First-principles data

Task: estimate the PET-MAD-S 1.6 (machine-learned potential) result for orthorhombic TiTaCu5Pt (Pmm2) (-2.4% biaxial strain in the (001) plane).
Answer: strain energy per atom 13.41 meV per atom and average in-plane stress (tensile positive) -6.838 GPa

Q: What does r2SCAN give for tetragonal SmSF (P4/nmm) (at 16 GPa)?
A: The density of states N(E) averaged over approximately EF ± 0.2 eV is 0.763 states/eV per atom, the spin polarization P close to the Fermi level is 99.85 % and the largest local spin magnetic moment μ_spin is 4.935 μ_B.

Q: What does HSEsol+SOC give for cubic Ti3GaC (Pm-3m)?
A: The bulk modulus B0 is 182 GPa.

Task: estimate the PET-MAD-S 1.6 (machine-learned potential) result for Hf2Ti2MoIr3 (I-4m2) (remark: without LO-TO splitting).
Answer: highest Γ-point phonon frequency 296 cm-1

Q: What does SevenNet-0 (machine-learned potential) give for tetragonal Fe2Co2Al3Si (P4/mmm) (-1% uniaxial strain along [001])?
A: The volume per atom is 11 Å³ per atom.

Task: estimate the HSE06 result for monoclinic ordered BeSiSb0.5As1.5 (C2).
Answer: lowest photon energy hν with α ≥ 10 μm⁻¹ 2.993 eV, reflectance (589 nm) 29.90 %, 589 nm refractive index 3.413, extinction coefficient k at 589 nm 0.014, 193 nm refractive index 1.972 and extinction coefficient k at 193 nm 2.902

Q: What does rVV10 give for rhombohedral Pb3GeSe4 (R-3m)?
A: The bulk modulus B0 is 27 GPa.

Q: What does HSE06 give for orthorhombic Sc2LiAgSe4 (Ima2)?
A: The volume per atom is 21 Å³ per atom.

Q: What does r2SCAN give for LaSc3O6 (Imm2) (-1% biaxial strain in the (010) plane)?
A: The lattice parameter along the a axis is 5.655 Å, the b-axis lattice constant is 8.088 Å, the length of lattice vector c is 5.444 Å, the density is 4.931 g cm⁻³, the mean NN distance is 2.082 Å and the shortest bond length from O to its first coordination sphere is 2.059 Å.

Task: estimate the MACE-MPA-0 (machine-learned potential) result for trigonal Eu2MnH6 (P-3m1).
Answer: volume per atom 10 Å³ per atom

Task: estimate the PET-OMat-S (machine-learned potential) result for tetragonal Ni6AlTe2 (I4mm) (+1.5% uniaxial strain along [001]).
Answer: volume per atom 15 Å³ per atom

Task: estimate the HSE06 result for tetragonal MgMnZn (P4/nmm).
Answer: computed Eg 0.0 eV

Task: estimate the r2SCAN result for monoclinic ordered Mo0.5W2.5Ir2Ni (Cm) (+1.2% biaxial strain in the (001) plane).
Answer: computed Eg 0.0 eV

Task: estimate the r2SCAN result for cubic Mn2Co21B6 (Fm-3m) (at 6 GPa).
Answer: total magnetic moment per atom 1.2 μB per atom

Q: What does r2SCAN give for tetragonal CeCu2BiO2Se2 (P4mm)?
A: The volume per atom is 18 Å³ per atom.

Task: estimate the rVV10 result for tetragonal germanium diselenide (I-42d) (+0.8% biaxial strain in the (001) plane) (remark: doubtful: it relaxed to a cell whose proportions differ from the given one's by over 8%).
Answer: directional harmonic mean hole mass ⟨1/mh*⟩⁻¹ 0.338 m_0, strain energy per atom 0.110 meV per atom and average in-plane stress (tensile positive) 0.090 GPa

Task: estimate the HSE06 result for rhombohedral ordered Mg0.5Zn0.5Se (R3m).
Answer: computed Eg 2.7 eV

Q: What does PBEsol+DMFT give for orthorhombic LaNi3PtAl6 (Amm2)?
A: The highest long-lived on-site d-electron moment in the paramagnetic (PM) phase is 0.042 μ_B, the max. d-shell μ_inst is 0.972 μ_B and the mass enhancement factor is 1.082.

Task: estimate the PET-MAD-S 1.6+D3(BJ) (machine-learned potential) result for orthorhombic Br3F (Cmc21) (remark: without LO-TO splitting).
Answer: highest Γ-point phonon frequency 460 cm-1

Q: What does PBEsol give for monoclinic Gd4SnPTe2 (P2/m)?
A: The mean distance between the gadolinium site and the 6 closest atoms is 3.027 Å.

Q: What does rev-vdW-DF2 give for rhombohedral Bi3Se4 (R-3m) (-1% biaxial strain in the (0001) plane)?
A: The volume per atom is 29 Å³ per atom.
In the lab, unstrained Bi3Se4 (R-3m) shows a volume of 29.67 Å³/atom (diffraction).

Task: estimate the PET-OMat-S (machine-learned potential) result for tetragonal CaIr2Pb7 (I4/mmm).
Answer: GH 17.13 GPa, isotropic Young's modulus in the Voigt–Reuss–Hill (VRH) scheme 47.03 GPa, C11 85.73 GPa, C12 62.78 GPa, C13 43.98 GPa and C33 83.11 GPa

Task: estimate the r2SCAN result for Pt4Rh2NiAl7 (C2/m).
Answer: mean first-shell distance at the Pt site 2.754 Å

Q: What does SevenNet-l3i5 (machine-learned potential) give for EuCu2Al (R-3m)?
A: The bulk modulus B0 is 60 GPa.

Task: estimate the r2SCAN result for rhombohedral Sn2Ge2Si3 (R3m) (+0.8% biaxial strain in the (0001) plane).
Answer: lattice parameter along the a axis 4.156 Å, length of lattice vector c 70.58 Å, density 4.407 g cm⁻³, mean NN distance 2.465 Å, shortest bond length from Ge to its first coordination sphere 2.386 Å and longest Ge bond length in the first coordination shell 2.638 Å

Task: estimate the HLE17 result for tetragonal ordered Zr0.75Ti0.25O2 (I-42m) (+1.6% biaxial strain in the (001) plane, other dimensions held).
Answer: directional harmonic mean hole mass ⟨1/mh*⟩⁻¹ 1.984 m_0

Task: estimate the revPBE0 result for monoclinic gold(III) chloride (P21/c) (+1.5% biaxial strain in the (001) plane).
Answer: lowest photon energy hν with α ≥ 10 μm⁻¹ 3.533 eV, reflectance (589 nm) 13.50 %, 589 nm refractive index 2.162, extinction coefficient k at 589 nm 0.000, 193 nm refractive index 1.535 and extinction coefficient k at 193 nm 1.248

Task: estimate the PBEsol result for cubic Be3PbS4 (P-43m) (remark: without LO-TO splitting).
Answer: highest Γ-point phonon frequency 488 cm-1

Q: What does r2SCAN give for tetragonal RuIn3 (P42/mnm) (-0.5% uniaxial strain along [100])?
A: The volume per atom is 23 Å³ per atom.

Q: What does PET-OMAD-S (machine-learned potential) give for LiNiO6I (P312)?
A: The GH is 28.15 GPa, the isotropic Young's modulus in the Voigt–Reuss–Hill (VRH) scheme is 74.39 GPa, the C11 is 223.4 GPa, the C12 is 88.73 GPa, the C13 is 18.23 GPa and the C33 is 66.36 GPa.

Q: What does PBEsol give for WFeIr6 (P4/mmm)?
A: The volume per atom is 14 Å³ per atom.

Task: estimate the PBEsol result for Cd5CrNi2O8 (P4/mmm).
Answer: S-wave velocity of the polycrystalline material 2.273 km/s and Debye temperature from elastic wave velocities 334.7 K